First-principles data

When hexagonal NbSe2 in P6_3/mmc is calculated with PET-OMAD-S (machine-learned potential), the volume is 24 Å³ per atom. Measurements on it find a volume of 21.44 Å³/atom (diffraction).
We ran PET-OMat-S (machine-learned potential) on rhombohedral ScNiF6 in R-3 (under 6 GPa) and found that its volume is 12 Å³ per atom.
When cubic Zn4OTe3 in P-43m (under biaxial strain of +3% in the (001) plane) is calculated with optB88-vdW, the volume is 25 Å³ per atom.
When BaSr2CaSeS3 in Pm is calculated with AM05, the volume is 28 Å³ per atom.
We ran r2SCAN meta-GGA on HfTa2Ru3 in P4/mmm and found that its volume is 16 Å³ per atom.
We ran DFT-LDA on orthorhombic ZrGeO4 in Cmmm and found that its volume is 11 Å³ per atom. In experiments on ZrGeO4 (I41/a), the volume is 10.41 Å³/atom (diffraction).
When orthorhombic Ge2Sn in Imm2 is calculated with PET-OMAD-S (machine-learned potential), the volume is 27 Å³ per atom.
We ran r2SCAN meta-GGA on orthorhombic InTe in Immm and found that its volume is 30 Å³ per atom. In the lab, InTe (Fm-3m) shows a volume of 29.22 Å³/atom (diffraction).
When Nb2AgC in R-3m is calculated with GAM, the volume is 15 Å³ per atom.
We ran HSE06 hybrid DFT on rhombohedral In3AlN4 in R3m and found that its volume is 14 Å³ per atom.
We ran HSE06 hybrid DFT on monoclinic Ag2CdSiSSe3 in Cm and found that its volume is 25 Å³ per atom.
When tetragonal Ba2Mg2As2O in I4/mmm is calculated with MACE-MPA-0 (machine-learned potential), the volume is 24 Å³ per atom.
When trigonal TiSn3S3Se5 in P3m1 (-0.8% [1-100] uniaxial strain) is calculated with optB88-vdW, the volume is 25 Å³ per atom.
We ran DFT-LDA on tetragonal Ti3Cu2 in I4/mmm and found that its volume is 14 Å³ per atom.
We ran HSEsol+SOC on cubic HfTaNbAu in F-43m and found that its volume is 18 Å³ per atom.
We ran r2SCAN+SOC on hexagonal AuLiIn2O4 in P-6m2 (under 4 GPa) and found that its volume is 14 Å³ per atom.